Simulation summary

As measured, SrO (Fm-3m) has a volume of 14.99 Å³/atom (diffraction). SrO (strontium monoxide) in P4/nmm was studied in r2SCANh, where its atomic volume equals 16.6 Å³ per atom. Within DFT (r2SCAN), AuBiCeCaO$_{6}$ in Pm is found to have a crystal density of 7.90 g/cm³, a ΔE vs. competing phases of 63 meV per atom and a cohesive energy of 5.02 eV atom⁻¹. Measurements on Ga0.5Al1.5O3 (alloy, R-3c) find a band gap of 7.88 eV (film, XPS energy-loss onset). ordered Ga$_{0.5}$Al$_{1.5}$O$_{3}$ in P-1 was studied in hybrid DFT (HSE06), where its theoretical band gap E$_{g}$ equals 5.81 eV. Within HSEsol, PaCsSe$_{3}$ in Cmcm is found to have a heat of formation of -1.57 eV atom⁻¹. CoZnO$_{2}$ in Pna2$_{1}$ was studied in r2SCANh, where its atomic volume equals 11.8 Å³ per atom. Within DFT (r2SCAN), Pd3Si in Pnma is found to have a magnetization M of 0.00 μB/atom. Within DFT (r2SCAN), Zr6Si in Fmmm is found to have a heat of formation of -0.32 eV atom⁻¹. Within r2SCAN+U, VLiSiO$_{4}$ in P4$_{1}$22 is found to have an atomic volume of 9.1 Å³ per atom.